Crystal, Space group, System, observed, Functional, Remark, Result
MnP-type PdSi, Pnma, "(010) surface, 6.9 Å film", -, r2SCAN, -, work function φ 4.69 eV
In4PSb3, P-4m2, -, -, PBEsol, -, unit cell dimension a 4.503 Å; unit cell dimension c 12.70 Å
TaNbN2, Imm2, "(100) surface, 5.9 Å film", -, PBE, -, electronic density of states near the Fermi level (within about 0.2 eV) 0.538 states/eV per atom
ZrTi3O8, I-42m, -, -, PBE, -, formation enthalpy -3.04 eV/atom
CuSnO2, P4mm, "sheet, 3 layers", -, PBE+D3(BJ), doubtful, electronic density of states near the Fermi level (within about 0.2 eV) 0.363 states/eV per atom
Ge3Si3N8, R3, "Si-site Al, 1 in 6", -, AM05, -, total spin magnetic moment of the cell 1 μB; largest atomic spin magnetic moment 0.096 μB
TiNbInC, P-6m2, "In-site Ag (next to 6 In and 6 Nb), 1 in 8", -, PBEsol, -, unit cell dimension a 3.111 Å; unit cell dimension c 14.27 Å; mean dopant–neighbour distance over the 12 closest atoms 3.057 Å; relative variation of the volume per atom -0.187 %
α-PbO, -, -, "smallest direct gap 2.84 eV (300 K, optical absorption)", PBE0@PBE, -, calculated min. direct gap 3.911 eV